{"compound": "ZnAu2Ti", "space_group": "I4/mmm", "system": "at the lattice parameters of TiPd2Zn", "method": "HSE06", "computed band-gap energy [eV]": 0.0}
{"compound": "Al2SiO5", "space_group": "Cmcm", "method": "MACE-MPA-0 (machine-learned potential)", "cell volume per atom [Å^3/atom]": 9, "observed": "Al2SiO5 (P-1): volume = 9.17 Å³/atom (diffraction)"}